When PbHgBa [P6_3/mmc, No. 194] is calculated with r²SCAN+rVV10, the localized surface plasmon resonance quality factor −ε1/ε2 at 633 nm is 0.27, the 633 nm reflectivity is 55 %, the luminous transmittance in daylight (10 nm film) is 32 % and the polarization contrast in reflectance at 633 nm is 25 points.
When RbK2SeO3F [Cm, No. 8] is calculated with HSE06, the computed energy band gap is 6.1 eV.
When orthorhombic BeSiN2 is calculated with r2SCAN, the D_calc is 3.24 g/cc, the E_compound − E_competing phases is -143 meV atom⁻¹ and the crystal binding energy relative to isolated atoms is 5.91 eV per atom. In the lab, it shows a density of 3.24 g/cm³ (298 K, X-ray).
We ran G0W0 with spin-orbit coupling on 2H-CdI2 and found that its computed energy band gap is 3.6 eV. In experiments on it, the band gap is 3.48 eV (an indirect gap, at 77 K, by optical absorption, on a single crystal).
We ran r²SCAN+rVV10 with independent particles and HSE06's gap, at long wavelengths on chalcopyrite CuGaTe2 [I-42d] and found that its Δn(ω→0) in the IPA is 0.017 and its index of refraction n(λ → ∞) at the independent-particle level is 3.19. As measured, it has a refractive index of 3.3 (chalcopyrite).
When GaCsO2 [Imma, No. 74] is calculated with r2SCAN, the computed min. direct gap is 3.11 eV.
We ran r2SCAN on Ni3Na2S4 [Fddd, No. 70] and found that its cell volume per atom is 18 Å^3/atom.
We ran PBEsol on InNi2Sb [P-6m2, No. 187] and found that its ρ(300 K) for 8 nm × 8 nm wire is 12.7 μΩ-cm.
We ran r²SCAN+rVV10 on Al2MgSiAs4 [I-42m, No. 121] and found that its cell volume per atom is 23 Å^3/atom.
When MgBe2N2 [P-3m1] is calculated with r²SCAN, harmonic, the lowest zone-center optical phonon frequency from r2SCAN (imaginary modes shown as negative) is 329 cm^-1, the maximum Γ-point phonon frequency ω_max (r²SCAN, no non-analytic term correction) is 812 cm^-1, the minimum r2SCAN phonon frequency at cell-doubling zone-boundary points (negative if imaginary) is 216 cm^-1, the r2SCAN most negative phonon frequency (0 if no imaginary modes) is 0 cm^-1, the r²SCAN maximum phonon frequency ω_max is 980 cm^-1 and the first moment of the normalized r2SCAN phonon density of states is 562 cm^-1.
We ran r2SCAN on W2Zr [Fd-3m, No. 227] and found that its formation enthalpy is -0.1 eV per atom.
We ran r²SCAN+D4 on BSeBr [P2_1/c, No. 14] and found that its cell volume per atom is 26 Å^3/atom.
When InZr3N [Cmcm, No. 63] (wavelength: 633, thickness: 10) is calculated with PBEsol, the CIELAB b* is 3, the chroma √(a*² + b*²) is 3, the solar-weighted absorptance of a planar surface is 47 %, the luminous transmittance in daylight (10 nm film) is 24 %, the bandwidth of hyperbolic dispersion is 0.00 eV and the polarization contrast in reflectance at 633 nm is 6 points.
When vacancy-ordered double perovskite HfCs2I6 is calculated with r²SCAN+rVV10, the low-frequency dielectric constant is 7.
We ran r2SCAN on ordered Ba0.5Sr0.5NbO3 [P4/mmm, No. 123] and found that its cell volume per atom is 13 Å^3/atom.
When Cr2Rb2O7 [C2/c, No. 15] is calculated with r²SCAN+rVV10, the D_calc is 3.44 g/cc, the E_compound − E_competing phases is -28 meV atom⁻¹ and the crystal binding energy relative to isolated atoms is 4.71 eV per atom. Experimentally, Cr2Rb2O7 (triclinic, P-1) has a density of 3.125 g/cm³.
When rock-salt AgCl [Fm-3m] is calculated with r2SCAN (remark: or more), the splitting between the lowest and next conduction bands at the conduction band minimum is 5.00 eV and the minimum interband spacing to the next-higher band over near-edge electron states is 5.00 eV.
We ran r²SCAN with spin-orbit coupling on AlIn3As2Te3 [Cm, No. 8] and found that its r²SCAN band gap including spin–orbit coupling is 0.28 eV.
We ran linear response in PBEsol on BaCu2 [P6/mmm] and found that its electron-phonon coupling strength is 0.22.
We ran r²SCAN+D4 on Zr2Te5 [Pmm2, No. 25] and found that its D_calc is 5.84 g/cc, its E_compound − E_competing phases is 93 meV atom⁻¹ and its N(EF) is 0.17 per eV per atom.
We ran r2SCAN on beta-BeO and found that its cell volume per atom is 7 Å^3/atom. Measurements on it find a volume of 6.97 Å³/atom (diffraction).
When CuSeCN [P6_3mc, No. 186] is calculated with r2SCAN, the ε_inf is 4.55, the frequency of the lowest-lying optic mode at the zone centre is 20 cm^-1, the highest optical phonon frequency for q → 0 including the nonanalytic term is 2194 cm^-1 and the dielectric factor 1/ε∞ − 1/ε0 in the Fröhlich coupling is 0.0352.
When RhTiZr [I4mm, No. 107] is calculated with r²SCAN+rVV10, the solar-weighted absorptance of a planar surface is 39 %, the localized surface plasmon resonance quality factor −ε1/ε2 at 633 nm is 0.00, the 633 nm reflectivity is 60 %, the luminous transmittance in daylight (10 nm film) is 14 %, the polarization contrast in reflectance at 633 nm is 5 points and the mean imaginary relative permittivity ε″ due to interband transitions in the 800–2500 nm range is 46.5.
When OsThPO [P4/nmm, No. 129] is calculated with r2SCAN, the magnetization M is 0.0 Bohr magnetons per atom.